Pt3S2Se4 in C2/m, #12, C2/m configuration, 39% heteroatomic pairs by PET-OMAD-S (machine-learned potential) (remark: doubtful: it includes the strain energy of another functional's geometry) => ΔH_f -0.41 eV/atom
CdCu3O4, sheet by DFT-PBEsol => average nearest-neighbor distance 1.932 angstrom, distance between the outermost atomic planes 1.069 angstrom, cell parameter a 3.907 angstrom, unit cell dimension b 7.814 angstrom, avg. NN distance at the Cu site (4 neighbors) 1.945 angstrom
NbZrN2 in P4/mmm, #123 by RPBE => ΔH_f -1.38 eV/atom
HfSiO4 in Cmmm by DFT-PBEsol => cell parameter a 6.329 angstrom, unit cell dimension b 6.501 angstrom, lattice parameter c 2.945 angstrom, volumetric mass density 7.414 g/cm3, average nearest-neighbor distance 1.848 angstrom [observed: HfSiO4 (hafnon, zircon type, I41/amd): density 7 g/cm³]
tricobalt tetraselenide (Co3Se4) in C2/m, #12 by DFT-r2SCAN => magnetic moment per atom 0.24 μB/atom
SiGeO2S2 in Cmmm, #65 by MACE-MPA-0 (machine-learned potential) => lowest zone-centre optic mode frequency (negative when imaginary) -82.17 1/cm
lead titanate (PbTiO3) in Pm-3m, #221, in the unit cell of BaTiO3 by DFT-PBE => ν_H 0.265, longitudinal wave speed c_L in a polycrystal 5.646 km/s, aggregate shear-wave velocity V_S 3.194 km/s, Debye characteristic temperature from elastic data 449.0 K [observed: unstrained PbTiO3 (phase not stated): Poisson's ratio 0.2 (approximate, ceramic with PbTiO3 main phase); unstrained PbTiO3 (P4mm): Debye temperature 337 K (polycrystal, calorimetric, specific heat)]
SnGe3Te4 in C2/m, #12, uniaxial strain ∥ [100]: -1.2% by PBE0 (remark: doubtful: the k-points may have missed a band edge, or a crossing of bands) => calculated band gap 0.51 eV
NiCoK2F6 in P4/mmm, #123 by MACE-MPA-0 (machine-learned potential) => mean atomic volume 13.9 Å³/atom
NbTaN in P4/nmm, #129 by r2SCAN+rVV10 (remark: doubtful: it includes the strain energy of another functional's geometry) => ΔH_f -0.86 eV/atom
NaCl-type cadmium sulfide by MACE-MPA-0 (machine-learned potential) => ΔH_f -0.51 eV/atom [observed: CdS (P63mc): formation enthalpy -161.9 kJ/mol (single crystal, 298 K)]
W4S3Se5 in P3m1, -1% biaxial strain in the (0001) plane by PBE+D3(BJ) => out-of-plane strain normal to (0001) 0.374 %
PdPtRb4F12 in R-3m, #166, under 1.5 GPa pressure by DFT-PBE => calculated band gap 1.64 eV
TiZrN2 in P-6m2, #187, P3m1 starting geometry by DFT-PBE => mean atomic volume 10.8 Å³/atom
copper peroxide (CuO2) in Cmcm, #63 by DFT (LDA) => calculated band gap 0.00 eV
SnZrSe2Te2, two-dimensional crystal, uniaxial ε = +4.8% along the shortest lattice translation by DFT-PBEsol => transverse in-plane strain ε_trans -1.576 %
WSTe in P6_3mc, #186, P3m1 configuration, 40% heteroatomic pairs by PBE+D3(BJ) => volumetric mass density 9.317 g/cm3, average nearest-neighbor distance 2.523 angstrom
K2SeBr6 in Fm-3m by r2SCAN+D3(BJ) (remark: doubtful) => m_h* (harmonic average over directions) 0.894 m_e
AgCuAl2 in P-6m2, +3% biaxial strain in the (10-10) plane, other dimensions held by DFT (LDA) => average DOS within approximately ±0.2 eV of the Fermi level 0.269 states/eV per atom
Ag5FBr4 in I4/mmm, #139, under 6 GPa pressure by DFT-PBEsol => ΔV/V_0 -9.024 %
strontium subnitride (Sr2N) in R-3m, #166 by PBE+D3(BJ) => ΔH_f -0.63 eV/atom
HfZr5Au2Ag in Fmm2, +4.5% biaxial strain in the (001) plane by DFT-r2SCAN => maximum first-shell Ag–neighbour separation r_max 3.345 angstrom, out-of-plane strain normal to (001) -6.155 %
InLiO in P4/mmm, at 7.5 GPa by DFT-PBEsol => average DOS within approximately ±0.2 eV of the Fermi level 0.134 states/eV per atom
CoNiGeSi in P4mm, +3% biaxial strain in the (100) plane, other dimensions held by RPBE => average DOS within approximately ±0.2 eV of the Fermi level 0.532 states/eV per atom, average Fermi velocity 3.231 10⁵ m/s
Cd2KRbF6 in P4/mmm, #123 by SevenNet-l3i5 (machine-learned potential) => ΔH_f -2.49 eV/atom
Al4CuMgO8 in F-43m, #216 by SevenNet-0 (machine-learned potential) => mean atomic volume 9.7 Å³/atom
zinc-blende gallium arsenide by DFT-PBE => mean atomic volume 23.8 Å³/atom [observed: volume 22.59 Å³/atom (diffraction)]
TaNbO5 in Pm, -0.8% biaxial strain in the (001) plane by DFT-PBEsol => mean atomic volume 13.6 Å³/atom
cubic BAs in F-43m, -0.8% biaxial strain in the (001) plane by RPBE => calculated direct band gap 3.259 eV [observed: unstrained BAs (zinc blende, F-43m): smallest direct gap 4.12 eV (300 K, spectroscopic ellipsometry)]
TiCo3 in I4/mmm by DFT-PBEsol => magnetic moment per atom 0.72 μB/atom
BiAgKCsBr6 in F-43m, #216, biaxial ε_∥ = +0.75%, (110) plane by DFT-PBEsol => mean atomic volume 34.9 Å³/atom
hcp iridium in P6_3/mmc, #194, biaxial ε_∥ = -3%, (0001) plane by SevenNet-0 (machine-learned potential) => strain energy per atom 34.23 meV per atom, average in-plane stress (tensile positive) -14.15 GPa